{"compound": "Ti₃Nb₃W₂Al₄", "space_group": "I4/mmm", "method": "optB86b-vdW", "volume per atom [Å^3/atom]": 16.3}
{"compound": "Os₂B₃", "space_group": "P6₃/mmc", "method": "LDA", "volume per atom [Å^3/atom]": 9.3}
{"compound": "ordered Cd₀.₂Zn₀.₈Se₀.₂Te₀.₈", "space_group": "R3m", "system": "+1.2% biaxial strain in the (10-10) plane", "method": "PET-MAD-S 1.6 (machine-learned potential)", "volume per atom [Å^3/atom]": 29.0}
{"compound": "SrSnSe₂", "space_group": "Cm", "method": "r2SCAN", "volume per atom [Å^3/atom]": 30.1}
{"compound": "B1 gallium(III) nitride", "system": "+1% uniaxial strain along [001]", "method": "PBEsol", "volume per atom [Å^3/atom]": 9.4, "measured": "unstrained GaN (P63mc): volume 11.52 Å³/atom (diffraction)"}
{"compound": "CaSn₂", "space_group": "P3̄m1", "system": "+1.5% uniaxial strain along [11-20]", "method": "PBEsol", "volume per atom [Å^3/atom]": 29.4}
{"compound": "TaNbTiSi6", "space_group": "P2", "method": "r2SCAN+SOC", "volume per atom [Å^3/atom]": 14.3}
{"compound": "ordered AlP₀.₅Sb₀.₅", "space_group": "P3m1", "system": "+3% biaxial strain in the (0001) plane", "method": "SCAN0", "volume per atom [Å^3/atom]": 25.5}
{"compound": "Ti6PdSb", "space_group": "Pm-3", "method": "MACE-MPA-0 (machine-learned potential)", "volume per atom [Å^3/atom]": 16.8}
{"compound": "AgGeP", "space_group": "R3m", "method": "SOGGA", "volume per atom [Å^3/atom]": 21.3}
{"compound": "ZrNiAs", "space_group": "P6₃/mmc", "method": "PBEsol", "volume per atom [Å^3/atom]": 15.6}
{"compound": "La₆GaFeO₂", "space_group": "Fm3̄m", "method": "SevenNet-l3i5 (machine-learned potential)", "remark": "not the ground state", "volume per atom [Å^3/atom]": 25.8}
{"compound": "BaAg₂Ge₂", "space_group": "I4/mmm", "method": "PBEsol", "volume per atom [Å^3/atom]": 22.1, "measured": "volume 22.42 Å³/atom (diffraction)"}
{"compound": "Nb₂Au₃", "space_group": "Fmmm", "method": "r2SCAN", "volume per atom [Å^3/atom]": 17.4}
{"compound": "MgSiO₃ (magnesium metasilicate)", "space_group": "R3c", "system": "at 3 GPa", "method": "PBEsol", "volume per atom [Å^3/atom]": 8.3, "measured": "MgSiO3 (Pbca) at ambient pressure: volume 10.40 Å³/atom (diffraction)"}
{"compound": "Cd₃Ge₃S₂Se₂Te₂", "space_group": "Cm", "method": "PBEsol", "volume per atom [Å^3/atom]": 22.6}
{"compound": "ordered Cs₀.₅K₀.₅Br", "space_group": "R3̄m", "method": "PBEsol", "volume per atom [Å^3/atom]": 40.5}
{"compound": "LaAu₄", "space_group": "I4/mmm", "method": "HSE06", "volume per atom [Å^3/atom]": 21.8}
{"compound": "MoRu₃", "space_group": "P6₃/mmc", "method": "PBEsol", "volume per atom [Å^3/atom]": 13.8}
{"compound": "L10 iron platinum", "space_group": "P4/mmm", "system": "at 12 GPa", "method": "r2SCAN", "volume per atom [Å^3/atom]": 13.2, "measured": "FePt (P4/mmm) at ambient pressure: volume 13.80 Å³/atom (diffraction)"}
{"compound": "CsAuS₃", "space_group": "C2/c", "method": "mBEEF", "volume per atom [Å^3/atom]": 33.9}
{"compound": "Cd3Cu", "space_group": "P4/mmm", "method": "MS0", "volume per atom [Å^3/atom]": 18.2}
{"compound": "YClBr₂", "space_group": "C2/m", "method": "HSE06+D3", "volume per atom [Å^3/atom]": 35.3}
{"compound": "ScGeSbTe₄", "space_group": "R3m", "system": "+1.5% biaxial strain in the (0001) plane", "method": "LDA", "volume per atom [Å^3/atom]": 29.0}